Compound  Symmetry  Case  Theory  Volume [Å³/atom]  experimental value
rhombohedral Ti5Pt4NiGe5  R3m  at 1.5 GPa  PET-OMat-S (machine-learned potential)  17.2  -
monoclinic C6H6S6  P21/c  -  r²SCAN+D3(BJ)  13.3  volume 13.81 Å³/atom (293 K, diffraction)